We ran PBE on tetragonal HfV2WN2 [P4mm, tetragonal] and found that its calculated band gap is 0.00 eV.

We ran PBE+D3(BJ) on cubic Cu [Fm-3m, cubic] and found that its V/N is 11.5 Å³/atom. In experiments on Cu (Fm-3m), the volume is 11.50 Å³/atom (diffraction).